Calculated properties

| Crystal | Space group | System | Method | Remark | Result | measured |
|---|---|---|---|---|---|---|
| TaNbCN | R3m | under biaxial strain of +2% in the (10-10) plane, other dimensions fixed | GGA-PBE | - | density of electronic states g(E) within roughly 0.2 eV on either side of the Fermi level 0.299 states/eV per atom; average electron speed at the Fermi level 7.513 10⁵ m/s; strain energy 18.25 meV/atom; average in-plane stress (σ_xx + σ_yy)/2 (tensile > 0) 12.48 GPa | - |
| AlBNAs | P-6m2 | - | PET-OMat-S+D3(BJ) (machine-learned potential) | - | lowest zone-center optical phonon frequency (negative if imaginary) -131.4 cm⁻¹ | - |
| Rb2PbO3 | Cmcm | - | HSE06@PBE | - | calculated E_g 2.8 eV | - |
| CaPd2As2 (calcium palladium arsenide) | I4/mmm | - | revPBE | - | density of electronic states g(E) within roughly 0.2 eV on either side of the Fermi level 0.398 states/eV per atom | - |
| CuSbOSe | R3m | - | PBE+U | - | harmonic average of the effective mass of holes over crystal directions 0.414 m₀ | - |
| chromium mononitride | I4/mmm | under biaxial strain of +2.4% in the (001) plane, other dimensions fixed | GGA-PBE | doubtful | density of electronic states g(E) within roughly 0.4 eV on either side of the Fermi level 0.465 states/eV per atom | - |
| RuCo2Si6 | Immm | - | revPBE | - | density of electronic states g(E) within roughly 0.2 eV on either side of the Fermi level 0.464 states/eV per atom | - |
| 3C-carborundum | - | under biaxial strain of +1% in the (001) plane, other dimensions fixed | GW (G0W0 from PBE) | - | calculated E_g 2.1 eV | unstrained SiC (3C, F-43m): band gap = 2.2 eV (298 K) |
| In2GaP2As | Imm2 | - | GGA-PBEsol | - | cell parameter a 4.089 Å; lattice parameter b 4.106 Å; unit-cell parameter c 17.46 Å; theoretical density 4.942 g/cm^3; average nearest-neighbour interatomic distance 2.481 Å | - |
| HfSnSSe3 | - | ultrathin sheet, strained +3% along both in-plane axes | PET-OMat-S (machine-learned potential) | - | strain energy 12.82 meV/atom; mean in-plane 2D stress (positive = tensile) 1.488 N/m | - |
| L12 PdCu3 | Pm-3m | - | LDA | - | cell volume per atom 12 Å^3/atom | volume = 12.56 Å³/atom (diffraction) |
| Au3Cu3Sn2 | Pmm2 | - | GGA-PBEsol | - | cell volume per atom 17 Å^3/atom | - |